First-principles data

CHGNet 0.3.0 (machine-learned potential) predicts that rhombohedral Al4C3 [R-3m] (-3% biaxial strain in the (0001) plane) has a mean atomic volume of 11 Å^3/atom. Experimentally, unstrained Al4C3 (R-3m) has a volume of 11.42 Å³/atom (diffraction).
DFT (PBEsol) gives BaNi2As2 [C2/m] (+0.8% biaxial strain in the (001) plane) a DOS within ~0.2 eV of EF of 0.703 states/eV per atom, a strain-induced change in total energy of 1.042 meV atom⁻¹ and a ⟨σ∥⟩ (tension positive) of 1.071 GPa.